Relaxed structures from a DFT study of H on Te's site in Bi2Te3 (R-3m)

They can include metastable forms and reference structures, such as a clean host or a free molecule. Learned potentials proposed many of the starting structures, and made any amorphous part.

A periodic cell (Bi20HTe29, charge +1), relaxed in r2SCAN+rVV10:
50
Lattice="-10.9873 3.8061 0 -2.1975 6.3435 -10.4599 -2.1975 -8.8809 -10.4599" pbc="T T T"
Bi -8.761 0.007 -18.893
Bi -13.177 -0.025 -18.7
Te -11.032 -1.295 -17.127
Te -6.64 -1.298 -17.066
Te -8.798 2.487 -17.112
Te -13.18 2.509 -16.987
Te -13.136 -2.495 -14.292
Te -13.19 5.155 -14.254
Te -4.391 -2.52 -14.216
Te -10.955 1.308 -14.229
Te -6.611 1.281 -14.24
Te -8.759 -2.531 -14.143
Bi -10.949 -3.788 -12.586
Bi -13.165 0.02 -12.491
Bi -8.806 0.034 -12.451
Bi -4.375 0.039 -12.525
Bi -6.619 3.821 -12.539
Bi -11.035 3.879 -12.531
Bi -13.264 7.872 -12.535
Bi -6.533 -3.875 -12.416
Te -2.205 -1.267 -10.457
Te -8.799 2.561 -10.463
Te -4.381 2.594 -10.469
Te -6.543 6.327 -10.462
Te -11.057 6.409 -10.457
Te -8.833 -5.094 -10.409
Te -4.334 -5.146 -10.429
Te -11.007 -1.295 -10.414
Te -6.595 -1.287 -10.408
Bi -6.603 1.227 -8.454
Bi -8.847 5.078 -8.516
Bi -8.787 -2.556 -8.371
Bi -4.416 -2.554 -8.427
Bi -10.971 1.262 -8.429
Bi -2.223 1.257 -8.406
Bi -4.468 5.007 -8.276
Bi -2.164 -6.327 -8.247
Te -8.797 -0.016 -6.664
Te -4.443 -0.047 -6.675
Te -10.995 3.772 -6.681
Te -6.651 3.794 -6.702
Te -2.2 -3.864 -6.621
Te -2.256 3.712 -6.556
Te -2.237 -1.258 -3.933
Te -6.601 -1.211 -3.802
Te -8.75 2.574 -3.804
Te -4.338 2.543 -3.732
Bi -2.047 1.13 -2.091
Bi -6.579 1.275 -2.008
H -0.432 -0.305 -1.345

A periodic cell (Bi20HTe29, charge -1), relaxed in r2SCAN+rVV10:
50
Lattice="-10.9873 3.8061 0 -2.1975 6.3435 -10.4599 -2.1975 -8.8809 -10.4599" pbc="T T T"
Bi -8.833 0.001 -18.891
Bi -13.244 -0.013 -18.728
Te -11.013 -1.319 -17.147
Te -13.263 2.5 -17.068
Te -8.834 2.493 -17.096
Te -6.66 -1.267 -17.039
Te -13.187 -2.449 -14.316
Te -8.723 -2.505 -14.21
Te -4.394 -2.461 -14.18
Te -10.993 1.326 -14.219
Te -6.599 1.325 -14.194
Te -8.781 5.122 -14.215
Te -13.2 5.166 -14.21
Bi -13.172 7.661 -12.562
Bi -11.211 -3.918 -12.51
Bi -8.828 -0.09 -12.492
Bi -13.19 0.031 -12.476
Bi -6.596 3.819 -12.471
Bi -6.609 -3.744 -12.416
Bi -4.43 0.074 -12.421
Bi -10.981 3.833 -12.449
Te -8.795 2.544 -10.458
Te -11.022 6.378 -10.454
Te -6.518 6.375 -10.45
Te -8.875 -5.079 -10.426
Te -4.369 -5.118 -10.418
Te -11.06 -1.353 -10.431
Te -6.624 -1.285 -10.446
Te -2.217 -1.265 -10.416
Te -4.367 2.617 -10.438
Bi -2.311 -6.896 -8.547
Bi -8.759 5 -8.451
Bi -4.021 5.368 -8.477
Bi -8.827 -2.545 -8.388
Bi -6.572 1.33 -8.362
Bi -2.207 1.251 -8.381
Bi -4.348 -2.629 -8.32
Bi -11.067 1.16 -8.349
Te -6.571 3.793 -6.766
Te -8.814 -0.053 -6.656
Te -10.993 3.773 -6.679
Te -2.215 -3.883 -6.63
Te -4.415 -0.028 -6.639
Te -2.227 3.778 -6.58
Te -2.179 -1.234 -3.849
Te -8.741 2.535 -3.839
Te -4.354 2.562 -3.734
Bi -2.183 1.284 -2.14
Bi -6.582 1.279 -1.996
H -10.609 4.084 -1.246

A periodic cell (Bi20HTe29, atomic moments summing to 0.5 μB), relaxed in r2SCAN+rVV10 with forces of up to 0.20 eV/Å left:
50
Lattice="-10.9873 3.8061 0 -2.1975 6.3435 -10.4599 -2.1975 -8.8809 -10.4599" pbc="T T T"
Bi -8.831 0 -18.885
Bi -13.285 0.017 -18.728
Te -11.048 -1.289 -17.149
Te -8.82 2.494 -17.099
Te -6.665 -1.26 -17.022
Te -13.216 2.513 -16.991
Te -13.173 -2.46 -14.321
Te -8.766 -2.524 -14.191
Te -4.403 -2.475 -14.193
Te -10.981 1.317 -14.23
Te -6.599 1.31 -14.207
Te -8.77 5.126 -14.221
Te -13.177 5.17 -14.205
Bi -13.17 7.691 -12.572
Bi -11.247 -3.947 -12.495
Bi -8.83 -0.075 -12.515
Bi -13.191 0.031 -12.481
Bi -10.975 3.838 -12.463
Bi -6.582 3.818 -12.493
Bi -6.625 -3.767 -12.434
Bi -4.419 0.058 -12.44
Te -8.883 -5.084 -10.407
Te -4.367 -5.121 -10.427
Te -11.044 -1.343 -10.425
Te -6.615 -1.288 -10.426
Te -2.203 -1.27 -10.434
Te -8.783 2.545 -10.449
Te -4.353 2.597 -10.441
Te -11.024 6.379 -10.439
Te -6.521 6.352 -10.44
Bi -8.785 5.034 -8.488
Bi -2.24 -6.53 -8.357
Bi -8.822 -2.56 -8.367
Bi -4.406 -2.594 -8.398
Bi -10.993 1.192 -8.42
Bi -2.201 1.241 -8.372
Bi -6.558 1.291 -8.413
Bi -4.215 5.216 -8.349
Te -6.543 3.823 -6.76
Te -2.217 -3.931 -6.679
Te -8.785 -0.028 -6.665
Te -10.98 3.737 -6.678
Te -4.421 -0.052 -6.65
Te -2.238 3.733 -6.54
Te -2.175 -1.251 -3.872
Te -8.716 2.538 -3.838
Te -4.342 2.542 -3.725
Bi -2.135 1.272 -2.133
Bi -6.577 1.272 -1.977
H -10.666 4.024 -1.371

A periodic cell (Bi20HTe29, charge +1), relaxed in r2SCAN+rVV10:
50
Lattice="-10.9873 3.8061 0 -2.1975 6.3435 -10.4599 -2.1975 -8.8809 -10.4599" pbc="T T T"
Bi -13.267 -0.072 -18.865
Bi -8.788 -0.022 -18.866
Te -11.025 -1.313 -17.157
Te -13.205 2.488 -17.192
Te -6.572 -1.313 -17.14
Te -8.786 2.452 -17.107
Te -13.231 -2.452 -14.345
Te -8.782 -2.492 -14.27
Te -11.011 1.314 -14.315
Te -6.551 1.313 -14.263
Te -13.179 5.118 -14.301
H -3.715 -2.899 -13.46
Bi -11.062 -3.728 -12.599
Bi -13.265 0.049 -12.569
Bi -8.804 0.032 -12.553
Bi -11.006 3.805 -12.563
Bi -6.628 3.858 -12.581
Bi -13.151 7.686 -12.61
Bi -6.751 -3.902 -12.389
Bi -4.372 0.207 -12.398
Te -8.791 -5.082 -10.571
Te -4.384 2.519 -10.566
Te -4.406 -5.073 -10.497
Te -2.203 -1.271 -10.472
Te -6.58 -1.233 -10.48
Te -8.789 2.545 -10.496
Te -10.996 6.352 -10.514
Te -6.611 6.353 -10.519
Te -10.907 -1.301 -10.417
Bi -2.16 -6.333 -8.479
Bi -10.996 1.243 -8.455
Bi -8.808 5.057 -8.462
Bi -4.414 -2.579 -8.408
Bi -8.785 -2.516 -8.384
Bi -6.624 1.237 -8.421
Bi -2.202 1.207 -8.41
Bi -4.431 5.138 -8.404
Te -2.205 -3.859 -6.693
Te -8.814 -0.03 -6.656
Te -4.421 -0.047 -6.674
Te -11.009 3.767 -6.69
Te -6.621 3.785 -6.698
Te -2.267 3.795 -6.662
Te -6.606 -1.254 -3.881
Te -2.186 -1.21 -3.865
Te -8.771 2.629 -3.875
Te -4.406 2.603 -3.827
Bi -6.635 1.239 -2.14
Bi -2.22 1.288 -2.109
Te -0.014 -0.008 -0.064

A periodic cell (Bi20HTe29, charge -1), relaxed in r2SCAN+rVV10:
50
Lattice="-10.9873 3.8061 0 -2.1975 6.3435 -10.4599 -2.1975 -8.8809 -10.4599" pbc="T T T"
Te -15.326 1.258 -20.901
Bi -13.115 -0.029 -18.907
Bi -8.794 -0.085 -18.724
Te -11.024 -1.363 -17.061
Te -6.544 -1.36 -17.082
Te -13.195 2.479 -17.125
Te -8.852 2.475 -17.088
H -4.279 -1.214 -14.414
Te -6.633 1.327 -14.307
Te -13.128 5.146 -14.273
Te -13.157 -2.534 -14.188
Te -8.617 -2.538 -14.233
Te -11.135 1.249 -14.207
Te -8.775 5.084 -14.214
Bi -4.395 -0.127 -12.906
Bi -10.864 -3.806 -12.494
Bi -6.187 -3.829 -12.514
Bi -8.841 -0.057 -12.539
Bi -13.56 -0.045 -12.494
Bi -11.018 3.738 -12.503
Bi -6.593 3.785 -12.477
Bi -13.15 7.613 -12.46
Te -11.012 -1.277 -10.465
Te -6.607 -1.277 -10.451
Te -8.794 2.514 -10.451
Te -4.423 -5.174 -10.366
Te -8.728 -5.135 -10.442
Te -2.26 -1.3 -10.447
Te -4.362 2.519 -10.432
Te -10.975 6.304 -10.428
Te -6.584 6.305 -10.424
Bi -8.793 -2.524 -8.465
Bi -11.042 1.241 -8.459
Bi -4.438 -2.569 -8.367
Bi -6.584 1.226 -8.409
Bi -2.2 1.245 -8.4
Bi -8.782 5.002 -8.378
Bi -4.345 4.968 -8.423
Bi -2.162 -6.42 -8.338
Te -2.215 -3.859 -6.65
Te -8.814 -0.046 -6.695
Te -4.421 -0.059 -6.64
Te -11.014 3.73 -6.65
Te -6.582 3.739 -6.645
Te -2.18 3.768 -6.634
Te -2.162 -1.278 -3.78
Te -8.73 2.561 -3.767
Te -4.303 2.571 -3.755
Bi -2.169 1.196 -2.044
Bi -6.545 1.275 -2.008

A periodic cell (Bi20HTe29, charge -1, atomic moments summing to 1.3 μB), relaxed in r2SCAN+rVV10 with forces of up to 0.21 eV/Å left:
50
Lattice="-10.9873 3.8061 0 -2.1975 6.3435 -10.4599 -2.1975 -8.8809 -10.4599" pbc="T T T"
Bi -13.121 -0.01 -18.908
Bi -8.751 -0.02 -18.865
Te -13.199 2.468 -17.163
Te -10.985 -1.328 -17.127
Te -6.589 -1.311 -17.127
Te -8.804 2.466 -17.123
Te -13.141 -2.516 -14.269
Te -8.75 -2.522 -14.27
Te -10.965 1.274 -14.258
Te -6.569 1.284 -14.266
Te -13.168 5.056 -14.255
Te -8.756 5.067 -14.243
H -4.373 -1.643 -13.667
Bi -6.54 -3.814 -12.619
Bi -4.401 -0.072 -12.586
Bi -13.227 0.014 -12.646
Bi -10.958 -3.829 -12.527
Bi -8.778 -0.025 -12.503
Bi -10.979 3.779 -12.494
Bi -6.569 3.783 -12.498
Bi -13.182 7.584 -12.504
Te -8.75 -5.119 -10.502
Te -4.388 -5.091 -10.466
Te -10.992 -1.288 -10.465
Te -8.774 2.502 -10.455
Te -10.977 6.301 -10.46
Te -6.58 6.32 -10.463
Te -13.173 10.126 -10.469
Te -6.584 -1.284 -10.44
Te -2.208 -1.293 -10.449
Te -4.372 2.568 -10.377
Bi -2.21 -6.384 -8.409
Bi -4.412 -2.579 -8.395
Bi -8.818 -2.526 -8.434
Bi -11.01 1.219 -8.422
Bi -6.576 1.225 -8.396
Bi -2.19 1.242 -8.394
Bi -8.776 5.034 -8.381
Bi -4.358 5.014 -8.393
Te -2.212 -3.88 -6.655
Te -8.812 -0.076 -6.661
Te -10.999 3.726 -6.654
Te -4.406 -0.067 -6.641
Te -6.603 3.74 -6.638
Te -2.183 3.792 -6.641
Te -2.166 -1.254 -3.792
Te -8.765 2.543 -3.791
Te -4.364 2.576 -3.812
Bi -2.181 1.274 -2.052
Bi -6.567 1.254 -2.04

A periodic cell (Bi20HTe29, charge -3), relaxed in r2SCAN+rVV10 with forces of up to 0.10 eV/Å left:
50
Lattice="-10.9873 3.8061 0 -2.1975 6.3435 -10.4599 -2.1975 -8.8809 -10.4599" pbc="T T T"
Bi -13.164 0.09 -18.791
Bi -8.757 0.06 -18.79
Te -6.582 -1.264 -17.038
Te -11.002 -1.244 -17.036
Te -13.207 2.554 -17.033
H -4.469 -3.466 -15.252
Te -13.166 -2.403 -14.187
Te -8.753 -2.388 -14.195
Bi -4.377 -1.985 -14.168
Te -10.963 1.419 -14.216
Te -6.549 1.382 -14.145
Te -13.208 5.187 -14.128
Te -8.769 5.205 -14.14
Bi -6.501 -3.582 -12.48
Bi -13.231 0.2 -12.539
Bi -8.716 0.158 -12.493
Bi -6.598 3.803 -12.486
Bi -11.082 3.941 -12.469
Bi -13.214 7.596 -12.468
Bi -10.965 -3.68 -12.424
Te -2.185 -8.799 -10.367
Te -4.384 -5.004 -10.39
Te -10.968 -1.213 -10.365
Te -6.587 -1.221 -10.377
Te -2.216 -1.227 -10.391
Te -8.795 2.609 -10.367
Te -4.387 2.551 -10.397
Te -10.978 6.401 -10.387
Te -6.583 6.426 -10.366
Te -8.806 -5.022 -10.337
Bi -8.742 -2.434 -8.451
Bi -11.056 1.318 -8.389
Bi -2.231 1.29 -8.414
Bi -4.381 5.018 -8.425
Bi -2.182 -6.314 -8.326
Bi -4.406 -2.485 -8.346
Bi -6.633 1.33 -8.342
Bi -8.794 5.13 -8.33
Te -6.615 -3.765 -6.624
Te -2.219 -3.784 -6.566
Te -8.793 0.047 -6.63
Te -4.414 0.019 -6.604
Te -11.017 3.822 -6.618
Te -6.6 3.834 -6.602
Te -2.225 3.753 -6.636
Te -2.176 -1.17 -3.723
Te -8.764 2.673 -3.694
Te -4.354 2.672 -3.706
Bi -6.568 1.385 -1.98
Bi -2.191 1.366 -1.971

A periodic cell (Bi20HTe29, charge -2, atomic moments summing to 0.7 μB), relaxed in r2SCAN+rVV10 with forces of up to 0.18 eV/Å left:
50
Lattice="-10.9873 3.8061 0 -2.1975 6.3435 -10.4599 -2.1975 -8.8809 -10.4599" pbc="T T T"
Bi -13.145 0.023 -18.896
Bi -8.783 -0.043 -18.816
Te -6.619 -1.356 -17.149
Te -11.02 -1.321 -17.089
Te -13.246 2.491 -17.094
Te -8.825 2.461 -17.067
H -4.09 -1.407 -15.01
Te -6.569 1.199 -14.262
Te -13.16 -2.451 -14.209
Te -8.737 -2.488 -14.227
Te -11.01 1.317 -14.19
Te -13.155 5.075 -14.17
Te -8.735 5.085 -14.175
Bi -4.473 -0.941 -13.222
Bi -6.41 -3.59 -12.554
Bi -10.957 -3.813 -12.507
Bi -8.776 0 -12.483
Bi -6.551 3.725 -12.475
Bi -11.004 3.835 -12.457
Bi -13.202 7.526 -12.475
Bi -13.269 0.113 -12.448
Te -8.791 -5.101 -10.454
Te -6.583 6.306 -10.451
Te -4.422 -5.072 -10.419
Te -11.011 -1.264 -10.437
Te -6.635 -1.306 -10.352
Te -4.374 2.432 -10.404
Te -8.766 2.51 -10.394
Te -10.973 6.33 -10.412
Te -13.178 10.139 -10.441
Te -2.198 -1.296 -10.346
Bi -4.365 4.942 -8.484
Bi -2.219 -6.396 -8.38
Bi -8.78 -2.514 -8.395
Bi -11.032 1.237 -8.385
Bi -8.789 5.04 -8.364
Bi -4.41 -2.567 -8.328
Bi -6.597 1.264 -8.321
Bi -2.196 1.26 -8.34
Te -2.212 -3.894 -6.598
Te -8.79 -0.059 -6.603
Te -4.401 -0.055 -6.575
Te -10.994 3.742 -6.605
Te -6.588 3.775 -6.619
Te -2.202 3.798 -6.624
Te -2.168 -1.258 -3.76
Te -8.763 2.557 -3.759
Te -4.319 2.67 -3.77
Bi -2.183 1.308 -2.053
Bi -6.535 1.332 -2.014

A periodic cell (Bi20HTe29, atomic moments summing to 0.7 μB), relaxed in r2SCAN+rVV10:
50
Lattice="-10.9873 3.8061 0 -2.1975 6.3435 -10.4599 -2.1975 -8.8809 -10.4599" pbc="T T T"
Bi -13.154 0 -18.977
Bi -8.801 0.002 -18.903
Te -11.023 -1.307 -17.177
Te -13.242 2.467 -17.18
Te -6.6 -1.332 -17.144
Te -8.796 2.443 -17.107
Te -13.2 -2.466 -14.326
Te -8.797 -2.484 -14.297
Te -10.987 1.316 -14.314
Te -13.214 5.093 -14.273
Te -6.576 1.294 -14.247
H -3.613 -2.882 -13.553
Bi -11.02 -3.751 -12.564
Bi -6.572 -3.746 -12.647
Bi -13.229 0.071 -12.593
Bi -6.643 3.861 -12.574
Bi -13.173 7.668 -12.593
Bi -8.816 0.017 -12.533
Bi -11.007 3.818 -12.549
Bi -4.418 0.158 -12.375
Te -8.774 -5.085 -10.526
Te -4.413 -5.059 -10.514
Te -2.219 -1.281 -10.467
Te -8.812 2.528 -10.487
Te -4.418 2.485 -10.546
Te -11.021 6.33 -10.504
Te -6.607 6.337 -10.512
Te -10.928 -1.319 -10.391
Te -6.626 -1.265 -10.444
Bi -2.193 -6.344 -8.464
Bi -4.434 -2.572 -8.407
Bi -8.816 -2.542 -8.379
Bi -11.016 1.236 -8.438
Bi -6.639 1.214 -8.411
Bi -2.194 1.248 -8.391
Bi -8.806 5.062 -8.45
Bi -4.391 5.116 -8.381
Te -2.233 -3.877 -6.682
Te -4.437 -0.055 -6.665
Te -11.017 3.76 -6.68
Te -6.63 3.769 -6.703
Te -2.226 3.8 -6.687
Te -8.841 -0.053 -6.645
Te -2.205 -1.212 -3.852
Te -6.614 -1.227 -3.846
Te -8.779 2.616 -3.837
Te -4.398 2.624 -3.849
Bi -6.598 1.308 -2.076
Bi -2.218 1.32 -2.109
Te -0.034 -0.015 -0.061

A periodic cell (Bi20HTe29, charge +1), relaxed in r2SCAN+rVV10 with forces of up to 0.13 eV/Å left:
50
Lattice="-10.9873 3.8061 0 -2.1975 6.3435 -10.4599 -2.1975 -8.8809 -10.4599" pbc="T T T"
Bi -13.274 -0.072 -18.852
Bi -8.789 -0.021 -18.863
Te -13.208 2.481 -17.176
Te -11.029 -1.309 -17.148
Te -6.582 -1.321 -17.138
Te -8.78 2.444 -17.094
Te -8.792 -2.494 -14.257
Te -13.239 -2.429 -14.334
Te -10.981 1.315 -14.294
Te -13.169 5.106 -14.287
Te -6.54 1.294 -14.246
H -3.624 -2.728 -13.431
Bi -11.082 -3.724 -12.589
Bi -6.615 3.847 -12.562
Bi -13.159 7.679 -12.6
Bi -8.788 0.021 -12.523
Bi -13.23 0.096 -12.549
Bi -10.99 3.809 -12.542
Bi -6.778 -3.908 -12.379
Bi -4.354 0.18 -12.39
Te -8.81 -5.086 -10.557
Te -4.378 2.498 -10.553
Te -4.405 -5.063 -10.489
Te -6.568 -1.245 -10.457
Te -8.785 2.538 -10.475
Te -11.001 6.351 -10.503
Te -6.617 6.351 -10.514
Te -10.906 -1.303 -10.398
Te -13.176 2.533 -10.439
Bi -2.168 -6.339 -8.465
Bi -4.404 -2.587 -8.39
Bi -8.784 -2.524 -8.364
Bi -10.992 1.232 -8.427
Bi -6.618 1.224 -8.413
Bi -2.204 1.209 -8.378
Bi -8.814 5.056 -8.447
Bi -4.447 5.123 -8.401
Te -2.203 -3.873 -6.666
Te -4.419 -0.051 -6.653
Te -11.009 3.765 -6.666
Te -6.632 3.778 -6.69
Te -8.802 -0.039 -6.636
Te -2.281 3.796 -6.646
Te -6.596 -1.26 -3.858
Te -2.191 -1.209 -3.853
Te -8.782 2.629 -3.86
Te -4.422 2.606 -3.814
Bi -6.646 1.238 -2.117
Bi -2.222 1.3 -2.103
Te -0.025 -0.009 -0.058

A periodic cell (Bi20HTe29, charge +1), relaxed in r2SCAN+rVV10 with forces of up to 0.14 eV/Å left:
50
Lattice="-10.9873 3.8061 0 -2.1975 6.3435 -10.4599 -2.1975 -8.8809 -10.4599" pbc="T T T"
Bi -13.267 -0.066 -18.853
Bi -8.787 -0.037 -18.891
Te -11.022 -1.309 -17.155
Te -6.581 -1.33 -17.177
Te -13.204 2.497 -17.197
Te -8.789 2.458 -17.121
Te -8.795 -2.492 -14.276
Te -13.243 -2.383 -14.326
Te -10.979 1.328 -14.287
Te -6.508 1.268 -14.257
Te -13.144 5.092 -14.29
H -3.59 -2.384 -13.213
Bi -11.087 -3.716 -12.616
Bi -6.576 3.815 -12.571
Bi -13.149 7.665 -12.598
Bi -8.771 0.022 -12.539
Bi -13.234 0.194 -12.499
Bi -10.949 3.828 -12.548
Bi -6.782 -3.903 -12.395
Bi -4.295 0.071 -12.423
Te -8.818 -5.083 -10.583
Te -4.357 2.464 -10.57
Te -4.41 -5.052 -10.499
Te -10.946 -1.262 -10.457
Te -6.562 -1.248 -10.477
Te -8.766 2.535 -10.483
Te -6.604 6.346 -10.522
Te -10.986 6.358 -10.502
Te -13.137 2.565 -10.404
Bi -2.168 -6.334 -8.49
Bi -8.797 5.054 -8.455
Bi -4.391 -2.578 -8.398
Bi -8.772 -2.523 -8.383
Bi -10.964 1.243 -8.415
Bi -6.596 1.229 -8.43
Bi -2.188 1.238 -8.36
Bi -4.435 5.101 -8.441
Te -2.194 -3.873 -6.682
Te -4.409 -0.046 -6.656
Te -10.988 3.772 -6.662
Te -6.615 3.773 -6.702
Te -8.782 -0.047 -6.647
Te -2.274 3.819 -6.637
Te -6.566 -1.263 -3.865
Te -2.169 -1.214 -3.856
Te -8.771 2.615 -3.873
Te -4.411 2.603 -3.827
Bi -6.63 1.237 -2.132
Bi -2.201 1.308 -2.114
Te -11.001 3.796 -0.073

A periodic cell (Bi20HTe29, atomic moments summing to 0.7 μB), relaxed in r2SCAN+rVV10:
50
Lattice="-10.9873 3.8061 0 -2.1975 6.3435 -10.4599 -2.1975 -8.8809 -10.4599" pbc="T T T"
Bi -13.197 -0.037 -18.927
Bi -8.817 0 -18.918
Te -11.016 -1.319 -17.166
Te -13.252 2.472 -17.183
Te -8.823 2.46 -17.15
Te -6.592 -1.324 -17.146
Te -13.159 -2.461 -14.289
Te -8.774 -2.473 -14.335
Te -10.976 1.309 -14.306
Te -6.546 1.296 -14.258
Te -13.191 5.095 -14.273
H -5.198 -2.983 -13.643
Bi -10.976 -3.759 -12.554
Bi -6.577 -3.771 -12.637
Bi -8.787 0.022 -12.557
Bi -13.231 0.094 -12.64
Bi -6.623 3.853 -12.574
Bi -13.149 7.665 -12.585
Bi -10.989 3.816 -12.544
Bi -4.376 0.159 -12.373
Te -4.413 -5.063 -10.528
Te -11.015 -1.254 -10.496
Te -6.615 -1.28 -10.477
Te -8.795 2.52 -10.49
Te -4.396 2.484 -10.538
Te -11.017 6.316 -10.483
Te -6.588 6.32 -10.499
Te -8.871 -5.155 -10.419
Te -2.204 -1.275 -10.448
Bi -2.207 -6.347 -8.475
Bi -4.433 -2.577 -8.43
Bi -8.865 -2.538 -8.414
Bi -11.013 1.247 -8.431
Bi -6.626 1.199 -8.426
Bi -2.194 1.238 -8.374
Bi -8.797 5.053 -8.449
Bi -4.379 5.102 -8.351
Te -2.234 -3.88 -6.694
Te -8.835 -0.055 -6.661
Te -4.436 -0.077 -6.67
Te -6.617 3.745 -6.703
Te -11.007 3.75 -6.671
Te -2.246 3.779 -6.627
Te -4.383 2.574 -3.855
Te -6.601 -1.228 -3.832
Te -2.18 -1.221 -3.846
Te -8.752 2.601 -3.821
Bi -2.188 1.31 -2.097
Bi -6.574 1.312 -2.043
Te -0.019 -0.02 -0.056

A periodic cell (Bi20HTe29, atomic moments summing to 0.7 μB), relaxed in r2SCAN+rVV10 with forces of up to 0.12 eV/Å left:
50
Lattice="-10.9873 3.8061 0 -2.1975 6.3435 -10.4599 -2.1975 -8.8809 -10.4599" pbc="T T T"
Bi -13.163 -0.038 -18.922
Bi -8.788 -0.002 -18.901
Te -10.991 -1.322 -17.151
Te -13.215 2.474 -17.17
Te -6.55 -1.32 -17.128
Te -8.801 2.466 -17.14
Te -13.134 -2.461 -14.284
Te -8.712 -2.47 -14.328
Te -10.953 1.308 -14.297
Te -6.519 1.306 -14.253
Te -13.16 5.102 -14.27
H -5.038 -3.1 -13.512
Bi -6.514 -3.798 -12.59
Bi -10.933 -3.745 -12.553
Bi -8.755 0.017 -12.555
Bi -13.217 0.096 -12.634
Bi -6.6 3.856 -12.565
Bi -13.114 7.676 -12.581
Bi -10.964 3.812 -12.539
Bi -4.343 0.174 -12.367
Te -4.382 -5.074 -10.506
Te -6.579 -1.27 -10.469
Te -10.985 -1.243 -10.494
Te -8.769 2.526 -10.484
Te -4.366 2.496 -10.533
Te -10.992 6.317 -10.474
Te -6.56 6.323 -10.486
Te -8.837 -5.153 -10.413
Te -13.169 2.536 -10.446
Bi -2.164 -6.345 -8.458
Bi -4.408 -2.573 -8.418
Bi -8.835 -2.531 -8.417
Bi -6.601 1.208 -8.423
Bi -2.167 1.245 -8.362
Bi -10.988 1.255 -8.425
Bi -8.768 5.053 -8.441
Bi -4.349 5.109 -8.347
Te -2.205 -3.871 -6.682
Te -4.414 -0.069 -6.664
Te -8.811 -0.047 -6.66
Te -10.979 3.755 -6.66
Te -6.587 3.752 -6.696
Te -2.217 3.784 -6.618
Te -6.576 -1.225 -3.828
Te -2.153 -1.22 -3.841
Te -8.717 2.609 -3.82
Te -4.354 2.572 -3.834
Bi -2.155 1.3 -2.088
Bi -6.551 1.307 -2.036
Te -10.964 3.795 -0.05

A periodic cell (Bi20HTe29, charge -1), relaxed in r2SCAN+rVV10:
50
Lattice="-10.9873 3.8061 0 -2.1975 6.3435 -10.4599 -2.1975 -8.8809 -10.4599" pbc="T T T"
Bi -13.172 -0.014 -18.895
Bi -8.761 -0.022 -18.907
Te -6.583 -1.337 -17.168
Te -13.208 2.481 -17.166
Te -10.996 -1.304 -17.14
Te -8.793 2.452 -17.116
Te -8.815 -2.46 -14.33
Te -13.192 -2.383 -14.25
Te -6.441 1.19 -14.206
Te -10.929 1.347 -14.249
Te -13.099 5.054 -14.215
Te -8.694 5.075 -14.221
H -5.374 -3.113 -13.818
Bi -6.648 -3.819 -12.673
Bi -13.339 0.453 -12.616
Bi -11.034 -3.703 -12.548
Bi -4.121 -0.298 -12.534
Bi -8.726 0.006 -12.506
Bi -6.488 3.719 -12.491
Bi -10.874 3.837 -12.495
Bi -13.144 7.615 -12.494
Te -4.398 -5.03 -10.516
Te -6.532 -1.3 -10.46
Te -6.573 6.305 -10.46
Te -8.891 -5.169 -10.409
Te -10.966 -1.25 -10.442
Te -13.105 2.53 -10.383
Te -8.738 2.493 -10.428
Te -4.322 2.466 -10.435
Te -10.987 6.3 -10.417
Bi -8.801 -2.557 -8.465
Bi -2.193 -6.36 -8.442
Bi -4.401 -2.604 -8.365
Bi -6.528 1.21 -8.429
Bi -8.761 5.046 -8.39
Bi -4.39 4.991 -8.429
Bi -10.931 1.209 -8.33
Bi -2.163 1.305 -8.271
Te -8.752 -0.089 -6.659
Te -6.601 3.731 -6.655
Te -2.187 -3.889 -6.632
Te -4.39 -0.079 -6.62
Te -10.964 3.751 -6.6
Te -2.239 3.809 -6.565
Te -2.131 -1.262 -3.777
Te -4.406 2.521 -3.835
Te -8.759 2.574 -3.772
Bi -2.15 1.332 -2.075
Bi -6.573 1.278 -2.009
Te -0.011 0.004 -0.026

A periodic cell (Bi20HTe29, charge -1), relaxed in r2SCAN+rVV10 with forces of up to 0.26 eV/Å left:
50
Lattice="-10.9873 3.8061 0 -2.1975 6.3435 -10.4599 -2.1975 -8.8809 -10.4599" pbc="T T T"
Bi -13.152 -0.003 -18.937
Bi -8.823 -0.068 -18.758
Te -11.062 -1.341 -17.085
Te -6.58 -1.348 -17.121
Te -13.24 2.497 -17.14
Te -8.885 2.489 -17.107
H -4.292 -1.139 -14.577
Te -6.665 1.338 -14.328
Te -13.147 5.163 -14.285
Te -13.189 -2.505 -14.218
Te -8.66 -2.512 -14.247
Te -11.155 1.269 -14.217
Te -8.803 5.096 -14.239
Bi -4.422 -0.187 -13.012
Bi -10.91 -3.793 -12.525
Bi -6.25 -3.775 -12.528
Bi -13.546 -0.013 -12.495
Bi -8.863 -0.027 -12.546
Bi -11.041 3.764 -12.512
Bi -6.621 3.803 -12.495
Bi -13.188 7.628 -12.48
Te -13.168 -5.064 -10.469
Te -8.753 -5.101 -10.49
Te -6.641 -1.252 -10.461
Te -2.286 -1.287 -10.46
Te -11.058 -1.249 -10.499
Te -8.822 2.532 -10.465
Te -4.399 2.509 -10.466
Te -11.001 6.323 -10.454
Te -6.62 6.325 -10.454
Te -4.461 -5.143 -10.392
Bi -8.826 -2.501 -8.474
Bi -11.071 1.264 -8.467
Bi -4.381 4.974 -8.473
Bi -2.2 -6.395 -8.371
Bi -4.468 -2.55 -8.384
Bi -6.615 1.252 -8.415
Bi -2.229 1.266 -8.424
Bi -8.81 5.025 -8.394
Te -2.249 -3.841 -6.665
Te -8.84 -0.028 -6.701
Te -4.447 -0.04 -6.652
Te -11.042 3.751 -6.661
Te -6.607 3.764 -6.659
Te -2.215 3.795 -6.66
Te -2.198 -1.255 -3.8
Te -8.771 2.572 -3.799
Te -4.342 2.612 -3.78
Bi -2.204 1.236 -2.074
Bi -6.578 1.295 -2.041
